Simulation summary

crystal	space group	case	theory	remark	net spin moment [μB per atom]	lab value
double perovskite RuNiLa2O6	-	(010) surface plane, 5.6 Å thick film	r2SCAN+rVV10	-	0.4	-
Fe5Mn3Nb8	Pm-3m, #221	-	BLYP	-	0.3	-
AlFe2	-	thin (0001)-oriented layer, thickness ≈ 10 Å, indexed as {111} in the underlying cubic cell, Cr substituted for the outermost Fe	DFT-r2SCAN	-	1.8	-
MnAs2F12	P-1, #2	-	rVV10	-	0.3	-
CuNi	R-3m, #166	(10-11) surface plane, 8.5 Å thick film	r2SCAN+rVV10	-	0.4	-
RbGeVCl6	P312, #149	(11-20) surface plane, 6.5 Å thick film	HLE16	-	0.2	-
FeMnAs	P-62m, #189	(10-10) surface plane, 21.4 Å thick film	r2SCAN+rVV10	-	1.7	-
PtCo5RhIrRu2	Cm, #8	-	DFT-PBEsol	-	0.7	-
Mn2GdSi2	I4/mmm, #139	-	DFT-PBEsol	-	2.1	saturation moment per atom = 0.9 μB (tetragonal ThCr2Si2-type, 5 K, vibrating sample magnetometry)
CuPd2CoO	P4/mmm, #123	-	DFT-r2SCAN	-	0.4	-
SrMnZrN3	-	(110) film, about 9 Å thick (on the ordered crystal's own axes)	HISS	-	0.3	-
Ni2CoRu	P-6m2, #187	(11-20) surface plane, 3.8 Å thick film	BEEF-vdW	-	0.8	-
TlPrTe2	R-3m, #166	-	HLE17	-	0.6	-
OsO2Cl2	I4/mmm	sheet, 2 layers	r2SCAN+D3(BJ)-ATM	doubtful	0.2	-
SnVS4	P2/c, #13	-	HISS	-	0.2	-
MoHfO4	I41/amd, #141	(110) surface plane, 3.5 Å thick film	DFT-r2SCAN	-	0.3	-